Simulation summary

Crystal & Symmetry & Functional & Remark & Result & expt. \\
\hline
rhombohedral Al$_2$O$_3$(0001) on top of cubic GaAs(111)A, lattice match 2 & - & r²SCAN+rVV10 & - & work of separation 1.10 J/m2; shortest distance across the interface 2.16 angstrom; interfacial dipole energy -1.87 eV & - \\
rock-salt NaI(110) on top of rhombohedral RbYS$_2$(10$\bar{1}$4) & - & r²SCAN+rVV10 & - & work of separation 0.285 J/m2; shortest distance across the interface 2.83 angstrom; interfacial dipole energy 0.682 eV & - \\
cubic ErSb(100) on top of cubic SrS(100), lattice match 2 & - & r²SCAN+rVV10 & - & shortest distance across the interface 2.78 angstrom; interfacial dipole energy 0.731 eV & - \\
Fm-3m DyH2(110) on Pnma YAlO3(100) & - & r²SCAN+rVV10 & - & shortest distance across the interface 2.21 angstrom; interfacial dipole energy -0.881 eV & - \\
MnB & I4$_1$/amd & DFT-r2SCAN & - & average volume per atom 8.4 A^3/atom & MnB (Pnma): volume 8.59 Å³/atom (300 K, diffraction) \\
Pd(001) on top of Y$_2$SiO$_5$($\bar{1}$11) & - & r²SCAN+rVV10 & this method failed a lab check: a work of adhesion's change between two substrates & work of separation 1.37 J/m2; W$_{ad}$ (capped at 2γ_metal) 1.37 J/m2; Young contact angle θ$_Y$ 110 ° & - \\
a-HfO$_2$ with a Rh overlayer & - & r²SCAN with HSE06 band edges & a learned potential made the glass; doubtful & p-type Schottky barrier height 3.19 eV & - \\
cubic GaAs(110) on top of cubic OsSi(110) & - & r²SCAN+rVV10 & - & work of separation 1.79 J/m2; shortest distance across the interface 2.20 angstrom; interfacial dipole energy -0.984 eV & - \\